DFT results

ordered PbHf0.75Ti0.25O3 (Pm, No. 6) by DFT-HSE06 => ε(0) 63
perovskite dysprosium orthoferrite by r2SCAN+U, with HSE06's ε∞ => ε(0) 24; vs lab value: static permittivity = 24.2 (along b, 2 K, LCR meter at 27 kHz)
Al4GeO8 (C2/m, No. 12) by DFT-HSE06 => ε(0) 8
rhombohedral dysprosium oxyfluoride by r2SCANh => ε(0) 12
SrTi5O11 (P21/c, No. 14) by r2SCANh => ε(0) 44
Mg4MnS5 (I-4, No. 82) by r2SCAN+rVV10, with HSE06's ε∞ => ε(0) 6
Sr4Ti3O10 (I4/mmm) by r2SCAN+rVV10 => ε(0) 156; vs lab value: static permittivity = 76.1 (Ruddlesden-Popper n=3, ceramic, 300 K, dielectric measurement)
sodium manganese silicate (Pc, No. 7) by r2SCAN, with HSE06's ε∞ => ε(0) 6